Task: estimate the HSEsol result for InVO4 (Cmcm).
Answer: V/N 13.2 Å³/atom
As measured, it has a volume of 13.53 Å³/atom (diffraction).

Task: estimate the HSE result for Sr7Ga2Sn23O32 (P1).
Answer: V/N 19.3 Å³/atom

Task: estimate the GGA-PBEsol result for monoclinic TaCuO3 (C2/m).
Answer: V/N 13.8 Å³/atom

Task: estimate the r²SCAN result for tetragonal Nd4Si2O7Te2Se (I4_1/amd).
Answer: V/N 17.7 Å³/atom

Q: What does r²SCAN give for cubic Rh4ZrSc3SbTe3 (P-43m)?
A: The V/N is 20.7 Å³/atom.

Q: What does r²SCAN give for trigonal Zr9Li18AsN17 (P3m1)?
A: The V/N is 10.6 Å³/atom.

Q: What does r2SCAN+rVV10 give for monoclinic RuPdSbTe3 (P2_1)?
A: The V/N is 23.0 Å³/atom.

Q: What does r2SCAN+rVV10 give for triclinic N3H12RbSn4Cl12 (P1)?
A: The V/N is 19.9 Å³/atom.

Q: What does r2SCAN+rVV10 give for tetragonal Si2BP (I-42d)?
A: The V/N is 15.1 Å³/atom.

Task: estimate the r²SCAN result for NiAs-type MoN (P63/mmc).
Answer: V/N 10.0 Å³/atom
Experiment gives MoN (P63mc) a volume of 10.01 Å³/atom (diffraction).

Task: estimate the r2SCAN+D4 result for orthorhombic ZrTe5 (Cmcm).
Answer: V/N 34.4 Å³/atom

Task: estimate the optB86b-vdW result for monoclinic Bi5SbO20N4 (P2).
Answer: V/N 12.9 Å³/atom

Task: estimate the r²SCAN result for Cs4Hf10Zr4C7O14 (R3).
Answer: V/N 16.1 Å³/atom

Task: estimate the r²SCAN result for tetragonal B2AsP (P-4m2).
Answer: V/N 12.7 Å³/atom

Task: estimate the HSE result for rhombohedral CdAgBr3 (R-3).
Answer: V/N 31.2 Å³/atom

Q: What does r²SCAN give for orthorhombic WTa2O8 (Cmm2)?
A: The V/N is 11.8 Å³/atom.